First-principles data

With revPBE+D3, we obtain for MgGa2S4 (space group C2/c) a heat of formation of -0.98 eV per atom.
Measurements on LiCoO2 (R-3m) find a highest zone-centre phonon of 595 cm⁻¹ (rhombohedral layered, Raman spectroscopy). Calculations on O3-LiCoO2 with BLYP (remark: without LO-TO splitting) yield a highest optical phonon frequency at Γ of 559 cm-1.
In the lab, ThS (Fm-3m) shows a volume of 22.80 Å³/atom (diffraction). With PBEsol, we obtain for NaCl-type ThS a mean atomic volume of 22.6 A^3/atom.
Experiment gives EuIn2As2 (P63/mmc) a = 4.207, c = 17.849 Å (hexagonal, single crystal, 150 K, single-crystal X-ray diffraction). With BLYP, we obtain for EuIn2As2 (europium indium arsenide) (space group P6_3/mmc) an a of 4.384 Å and a c lattice constant of 18.411 Å.
When Al2Ca3Si3O12 (Ia-3d) is measured, the C44 is 104.6 GPa (grossular, garnet, single crystal, 298 K, 99 mol% grossular). Calculations on Al$_{2}$Ca$_{3}$Si$_{3}$O$_{12}$ (space group Ia$\bar{3}$d) with RPBE yield a C$_{33}$ of 266 GPa, a C$_{44}$ of 89.3 GPa and a C$_{66}$ of 89.3 GPa.
With RPBE, we obtain for ZrSiS (space group P4/nmm) (remark: the same as without the splitting, since it is a metal in RPBE) a highest Γ phonon frequency (with NAC) of 334 cm-1.
As measured, Rh2Gd (Fd-3m) has a saturation moment per atom of 2.27 μB (cubic Laves). With HSEsol, we obtain for C15 Rh$_{2}$Gd a net magnetic moment μ of 2.32 μB per atom.
Measurements on Cd3P2 (P42/nmc) find a band gap of 0.55 eV (tetragonal). With r2SCAN0, we obtain for α-Cd$_{3}$P$_{2}$ (space group P4$_{2}$/nmc) a calculated E$_{gap}$ of 1.56 eV.
With optB88-vdW, we obtain for Sn$_{3}$Ce (space group Pm$\bar{3}$m) (remark: in its own antiferromagnetic order) a net magnetic moment μ of 0.00 μB per atom.
As measured, PtGd (Pnma) has a volume of 22.25 Å³/atom (diffraction). With PBEsol, we obtain for PtGd (space group Pnma) a mean atomic volume of 21.9 A^3/atom.
Experimentally, YAl2 (Fd-3m) has a = 7.86 Å (MgCu2 type (C15)). Calculations on YAl2 (space group Fd-3m) with r2SCAN0 yield an a of 7.846 Å.
Experiment gives VCl3 (R-3) a = 6.045, c = 17.45 Å (hexagonal, 298 K). Calculations on VCl$_{3}$ (space group R$\bar{3}$) with SCAN yield an a of 6.107 Å and a c lattice constant of 17.836 Å.
Calculations on VMgLiO$_{4}$ (space group Cmcm) (geometry optimized at the r²SCAN-D4 level) with r2SCAN yield a high-frequency dielectric constant ε$_{∞}$ of 3.42.
Experiment gives Ca3Cr2Si3O12 (Ia-3d) a bulk modulus of 164.2 GPa (polycrystal, 300 K, X-ray compression). With vdW-DF-cx, we obtain for Ca3Cr2Si3O12 (space group Ia-3d) an incompressibility of 155 GPa.
In experiments on ScPrO3 (Pnma), the volume is 13.01 Å³/atom (298 K, diffraction). With AM05, we obtain for orthorhombic ScPrO$_{3}$ a mean atomic volume of 12.9 A^3/atom.
In experiments on KF (Fm-3m), the band gap is 10.8 eV. Calculations on KF (space group Fm-3m) with B3LYP yield a calculated E$_{gap}$ of 8.23 eV.
With r2SCAN+rVV10, we obtain for chalcopyrite SnZnSb$_{2}$ a heat of formation of -0.08 eV per atom.
Experimentally, PbO (P4/nmm) has a volume of 19.63 Å³/atom (78 K, diffraction). With PBE0, we obtain for PbO (space group P4/nmm) a mean atomic volume of 22.1 A^3/atom.
With r2SCAN0, we obtain for alpha-Sr a net magnetic moment μ of 0.16 μB per atom.
Measurements on NaSb (P21/c) find a band gap of 0.82 eV. Calculations on NaSb (space group P2$_{1}$/c) with HSE06 yield a calculated E$_{gap}$ of 0.90 eV.
In the lab, RuO2 (P42/mnm) shows a volume of 10.45 Å³/atom (diffraction). Calculations on RuO2 (space group P42/mnm) with rev-vdW-DF2 yield a mean atomic volume of 10.5 A^3/atom.
Experiment gives Ca5P3O12F (P63/m) a bulk modulus of 98 GPa (fluorapatite). With r2SCAN+D3, we obtain for Ca$_{5}$P$_{3}$O$_{12}$F (space group P6$_{3}$/m) an incompressibility of 99 GPa.
Experiment gives B6P (R-3m) a Debye temperature of 1160 K (boron carbide type, from elastic constants, sound velocities). With AM05, we obtain for B$_{6}$P (space group R$\bar{3}$m) a speed of sound for longitudinal waves of 13.2 km/s, a transverse sound velocity v$_{t}$ of 8.52 km/s and a Debye temperature θ$_{D}$ of 1356 K.
With r2SCAN, we obtain for AlB2-type ThSi$_{2}$ a cohesive energy (E$_{c}$) of 5.72 eV per atom.